{"compound": "orthorhombic Ge3O3N2", "space_group": "Pbam", "method": "r2SCAN", "ρ_calc [g/cm3]": 5.33, "energy above the convex hull of competing phases [meV/atom]": 87, "E_coh per atom [eV per atom]": 4.72}
{"compound": "Na7YSeS", "space_group": "P3m1", "method": "r2SCAN", "net spin moment [μ_B/atom]": 0.00}
{"compound": "trigonal Na5B6C6", "space_group": "P-31m", "system": "spin-orbit: if heavy", "method": "linear response in r2SCAN", "total EPC strength": 1.15}
{"compound": "diaspore (AlO(OH))", "experiment": "volume 7.38 Å³/atom (diffraction)", "method": "r2SCAN", "mean atomic volume [A^3/atom]": 7.4}
{"compound": "cubic Ti3Re2FeO", "space_group": "Fd-3m", "method": "r2SCAN", "mean atomic volume [A^3/atom]": 13.5}
{"compound": "rhombohedral ScC", "space_group": "R-3c", "method": "r2SCAN", "formation energy from the elements [eV per atom]": -0.52}
{"compound": "rhombohedral CdGe2I6", "space_group": "R-3", "system": "carriers: holes", "method": "HSE06", "smallest eigenvalue of the HSE06 hole effective mass tensor [m_e]": 1.48, "maximum effective mass of holes over all directions with the HSE06 hybrid functional [m_e]": 2.44, "assured DOS mass md* for holes from HSE06 [m_e]": 6.04, "valence band complexity factor Nv*K* from HSE06": 6.7, "assured valence-band Fermi surface complexity factor Nv*K* from HSE06": 6.7, "HSE06 minimum direct VB1–VB2 splitting near the VBM [eV]": 0.19}
{"compound": "orthorhombic CSe2", "space_group": "Cmce", "method": "rev-vdW-DF2", "formation energy from the elements [eV per atom]": 0.74}
{"compound": "tetragonal Sc3Hf3Os4Ir2", "space_group": "P4/mmm", "method": "r2SCAN", "ρph(300 K) along the best-conducting direction (r2SCAN) [uOhm cm]": 2.86}
{"compound": "rhombohedral La6Ni6P16S", "space_group": "R3m", "system": "(21-31) facet, ISPIN = 1", "method": "r2SCAN", "surface formation energy [J/m^2]": 1.13}
{"compound": "ZnGa4P4S", "space_group": "Imm2", "method": "HSE06", "computed smallest direct band-gap energy Eg,dir [eV]": 2.54}
{"compound": "K2PrSbS4", "space_group": "P-1", "system": "(01-1) surface", "method": "r2SCAN+rVV10", "surface formation energy [J/m^2]": 0.41}
{"compound": "orthorhombic KMgI3", "space_group": "Pnma", "method": "HSE06", "computed smallest direct band-gap energy Eg,dir [eV]": 4.26}
{"compound": "monoclinic CaGd2ThAs4", "space_group": "P2/m", "system": "(1 0 -1) facet", "method": "r2SCAN+rVV10", "surface formation energy [J/m^2]": 0.88}
{"compound": "monoclinic Ir2Pt3P10", "space_group": "P21/c", "method": "r2SCAN", "formation energy from the elements [eV per atom]": -0.80}
{"compound": "Sr4As2O", "space_group": "I4/mmm", "method": "HSE06 with spin-orbit coupling where it matters, at 300 K", "density of states effective mass of holes calculated with the HSE06 hybrid functional [m_e]": 1.31, "n-type DOS effective mass md* at the HSE06 level [m_e]": 0.34}